Calculated properties

Formula  Symmetry  Theory  E_f [eV per atom]  measured
orthorhombic CsBi3Se5  Pnma  HSE06, corrected for spin-orbit coupling  -0.5  -
inverse spinel MgFe2O4  Imma  revPBE  -1.6  MgFe2O4 (magnesioferrite, inverse spinel, Fd-3m): formation enthalpy -1427 kJ/mol, or -2.1135 eV/atom (298 K)
monoclinic Ba3Sr2Ti5O15  C2/m  RPBE  -2.9  -
cubic Ru2TiGe  Fm-3m  PBE  -0.7  -
monoclinic Ba2CuTeO6  C2/m  r2SCAN+rVV10  -2.1  -
beta-Ti3Au  Pm-3n  PBE  -0.4  -
monoclinic PbCu2O2  C2/c  rVV10  -0.8  -
Heusler Co2TiSn  Fm-3m  r2SCAN+D4  -0.4  formation enthalpy -154 kJ/mol (powder, 298 K, high-temperature direct synthesis calorimetry)
cubic Laves phase ScIr2  -  BLYP  -0.8  formation enthalpy -198.9 kJ/mol (powder, direct synthesis calorimetry)
tetragonal BaWO4  -  PBEsol  -2.7  formation enthalpy -1703 kJ/mol, or -2.942 eV/atom (298 K)
rhombohedral LiCa3OsO6  R-3c  r2SCAN  -2.5  -
B1 RbI  -  PET-MAD (a learned potential that was trained on r2SCAN), at its own relaxed structure and not DFT's  -1.7  formation enthalpy -330 kJ/mol (298 K, thermochemical table)